Computed values

ScPdNi4 in F-43m | optPBE-vdW | mean atomic volume: 13.1 Å³ per atom
PtPdAgB in R3m | PET-OMAD-S (machine-learned potential) | mean atomic volume: 13.8 Å³ per atom
CaZrIr2Al in I-4m2 | r2SCAN | mean atomic volume: 20.2 Å³ per atom
Na2CdSiS4 in I-42m | r2SCAN | mean atomic volume: 20.8 Å³ per atom
AgAl2Cu2 in P4/m | SCAN+rVV10 | mean atomic volume: 13.4 Å³ per atom
As3Se4 in R-3m | r2SCAN+D3(BJ) | mean atomic volume: 22.6 Å³ per atom
TaMo5W3 in Imm2 | EAM (force field) | mean atomic volume: 16.0 Å³ per atom
AuCu3Al2 in I41/amd | r2SCAN+rVV10 | mean atomic volume: 13.3 Å³ per atom
Bi2SSe2 in Pnma | HSE06 | mean atomic volume: 28.1 Å³ per atom
Hf3ZrMo2Ge4 in Amm2 | PET-OMat-S (machine-learned potential) | mean atomic volume: 17.7 Å³ per atom
La3Co2Ga3 in C2/m | r2SCAN | mean atomic volume: 21.9 Å³ per atom
PtInF6 in C2/m | r2SCAN+rVV10 | mean atomic volume: 13.8 Å³ per atom
Nb2S in P4/nmm | PET-MAD-S 1.6 (machine-learned potential) | mean atomic volume: 18.4 Å³ per atom
Na2AgCl3 in Immm | PET-MAD-S 1.6 (machine-learned potential) | mean atomic volume: 22.0 Å³ per atom
Mg2Rh in C2/m | r2SCAN | mean atomic volume: 16.8 Å³ per atom
Ba2Pt3Cu in R-3m | r2SCAN | mean atomic volume: 20.9 Å³ per atom
InGa3AlSb5 in Cm | PBEsol | mean atomic volume: 29.8 Å³ per atom
lithium peroxide in Pnma | r2SCAN+rVV10 | mean atomic volume: 8.0 Å³ per atom; vs experiment: LiO (P63/mmc): volume = 8.47 Å³/atom (diffraction)
FeCo3Ni8 in P-31m | r2SCAN | mean atomic volume: 10.7 Å³ per atom
Sc4NS in C2/m | PET-OMat-S (machine-learned potential) | mean atomic volume: 18.5 Å³ per atom
CsAcS2 in R-3m | r2SCAN | mean atomic volume: 35.3 Å³ per atom
D03 WTa3 | MS-PBEl | mean atomic volume: 17.1 Å³ per atom
Sc6GeS5 in C2/m | PBEsol | mean atomic volume: 17.6 Å³ per atom
Zr4TaNb4V3N4 in I4mm | r2SCAN | mean atomic volume: 14.5 Å³ per atom